[GFN1-xTB (tight binding)] MoWS4 (space group P-6m2, no. 187), at a pressure of 1.5 GPa: computed energy band gap = 1.04 eV; vs observed: MoWS4 (alloy, P63/mmc) at ambient pressure: band gap = 1.4 eV (photoluminescence at ambient conditions)